Computed values

SrCaMgSbAs (Cmc21) / r2SCAN + SOC / valence-band spin splitting 18 meV / VB spin-splitting coefficient α 0.46 eV Å / spin splitting Δ_CB 0.00 meV / linear spin-splitting coefficient of the conduction band 0.05 eV Å
K3In3RhO8 (R-3m) / r²SCAN / saturation magnetic polarisation J_s 0.052 T
ZnScInTe3 (Cmcm) / r2SCAN+rVV10 / elastic stiffness C44 2.9 GPa / elastic stiffness C55 23.1 GPa / elastic stiffness C66 26.4 GPa
SrInI2Br (Cmcm) / HSE06 / computed direct band gap 3.79 eV / computed SOC-corrected band gap 3.39 eV / computed minimum vertical band gap in the presence of SOC 3.69 eV
Ni5Sb2 (C2/m) / r²SCAN / atomic volume 13.3 Å^3/atom [measured: Ni5Sb2 (C2): volume 13.62 Å³/atom (diffraction)]
CsPuF5 (C2/c) / r²SCAN / magnetization M 0.57 μB/atom
CdSiN2 (I-42d) / r²SCAN / incompressibility 193 GPa
Mg8Ni (I4/mmm) / r²SCAN / imaginary part of the interband dielectric function at 0.5 eV 74 / imaginary part of the interband dielectric function at 0.75 eV 47 / imaginary part of the interband dielectric function at 1 eV 53 / imaginary part of the interband dielectric function at 1.25 eV 57 / imaginary part of the interband dielectric function at 1.5 eV 48 / imaginary part of the interband dielectric function at 2 eV 22
Ca2PdPt (Fm-3m) / r²SCAN / formation energy from the elements -0.82 eV atom⁻¹
Y3Si2S8At (C2/c) / r²SCAN / E_above_hull 26 meV/atom / calculated density 4.10 g cm⁻³ / formation energy per atom including spin-orbit coupling -1.573 eV atom⁻¹
Ti3CrIr2 (Cmmm) / r²SCAN / small-sphere absorption in water over the 400–700 nm range 9.6 μm²/μm³ / small-sphere absorption in water over the 700–1350 nm range 2.5 μm²/μm³
La2Zn3In (Fmmm) / r²SCAN / avg. Bader charge (La) 1.39 e / avg. Bader charge (Zn) -0.61 e / avg. Bader charge (In) -0.95 e